DFT results

With rVV10, we obtain for AlCl3 (R-3) a volume per atom of 22.4 Å³/atom. When AlCl3 (C2/m) is measured, the volume is 22.09 Å³/atom (diffraction).
With HSE06, we obtain for BiAs7Se12 (Pm) a volume per atom of 27.3 Å³/atom.
With r2SCAN+rVV10+SOC, we obtain for HfSnPtS6 (P312) a volume per atom of 22.2 Å³/atom.
Calculations on Mg2CdHgTeSe3 (P1) with r2SCAN yield a volume per atom of 29.3 Å³/atom.
Calculations on ZrVCo (Imma) with r2SCAN yield a volume per atom of 14.9 Å³/atom.
With r2SCAN+D3(BJ), we obtain for InSbSe3 (Cmc21) a volume per atom of 26.7 Å³/atom.
Calculations on corundum-type Mg4Ta2O9 with r2SCAN yield a volume per atom of 10.7 Å³/atom. As measured, Mg4Ta2O9 (P-3c1) has a volume of 10.82 Å³/atom (diffraction).
Calculations on HgZn2S3 (P21) with PET-OMat-S (machine-learned potential) yield a volume per atom of 22.3 Å³/atom.
Calculations on InGa2Sb3 (Cmc21) with r2SCAN yield a volume per atom of 30.8 Å³/atom.
With PET-OMAD-S (machine-learned potential), we obtain for LuHf2In5 (Cmmm) a volume per atom of 22.0 Å³/atom.
Calculations on Cs2MgSn (Cmcm) with PET-OMat-S (machine-learned potential) yield a volume per atom of 48.7 Å³/atom.
With PBEsol, we obtain for Y3ZnGa2 (P4/mmm) a volume per atom of 21.9 Å³/atom.
Calculations on CaPdAuGa2 (P4/nmm) with PET-OMat-S (machine-learned potential) yield a volume per atom of 20.1 Å³/atom.
With PBEsol, we obtain for FeRu2Ni2Cu (C2) (remark: not the ground state) a volume per atom of 11.6 Å³/atom.
Calculations on GaAl2N3 (C2/m) with PBEsol yield a volume per atom of 8.7 Å³/atom.
With MACE-MPA-0 (machine-learned potential), we obtain for Ta3Pt (Pm-3n) a volume per atom of 17.1 Å³/atom.
Calculations on La6TiNbBi10 (P-31m) with r2SCAN yield a volume per atom of 30.0 Å³/atom.
With r2SCAN+D3(BJ)-ATM, we obtain for NbSn2S6 (C2/m) a volume per atom of 22.5 Å³/atom.
With PBEsol, we obtain for Y6AlSb2 (P-62m) a volume per atom of 27.2 Å³/atom.
With MACE-MPA-0 (machine-learned potential), we obtain for Ca6Pd2Ge (P-62m) a volume per atom of 27.8 Å³/atom.
Calculations on Fe6Ga2B (P-62m) with PBEsol yield a volume per atom of 11.0 Å³/atom.
Calculations on Cu4CdHgSn2Te8 (Amm2) with SG4 yield a volume per atom of 29.4 Å³/atom.
With PBEsol, we obtain for Ta2Ru3Rh3 (Pm) a volume per atom of 14.3 Å³/atom.
Calculations on IrRh2Co4 (Imm2) with r2SCAN (remark: doubtful) yield a volume per atom of 12.4 Å³/atom.